DFT results

- cubic CsPbCl3 (space group Pm-3m, #221): r²SCAN volume 36.4 Å³ per atom; vs measured: volume = 35.22 Å³/atom (diffraction)